Simulation summary

Calculations on AgTlTe [Pnma] with DFT-PBE yield a theoretical smallest valence-to-conduction band gap at the same k-point of 0.667 eV.

With hybrid DFT (HSE06), we obtain for the InAlP2 (11-20) surface [R3m] (9.9-Å-thick slab) a theoretical smallest valence-to-conduction band gap at the same k-point of 2.025 eV. Experimentally, Al0.5In0.5P (alloy, F-43m) has a smallest direct gap of 2.69 eV (film, 5 K).